{"formula": "HfTiN2", "sg": "P4/mmm, #123", "case": "-0.8% uniaxial strain along [110]", "xc": "DFT (r2SCAN)", "density of states within about 0.2 eV of the Fermi level [states/eV per atom]": 0.395, "mean Fermi velocity [10⁵ m/s]": 7.648, "energy relative to the unstrained cell [meV/atom]": 1.445, "uniaxial stress, positive in tension [GPa]": -4.916}
{"formula": "CoPdSn4", "sg": "P4/mmm, #123", "xc": "DFT-PBEsol", "density of states within about 0.2 eV of the Fermi level [states/eV per atom]": 0.433}
{"formula": "PbGeSi2O8", "sg": "C2, #5", "xc": "DFT-PBEsol", "calculated band gap [eV]": 1.97}
{"formula": "AlCu", "sg": "P4/mmm, #123", "xc": "DFT (LDA)", "volume [Å³ per atom]": 12.6, "expt.": "AlCu (C2/m): volume = 14.03 Å³/atom (diffraction)"}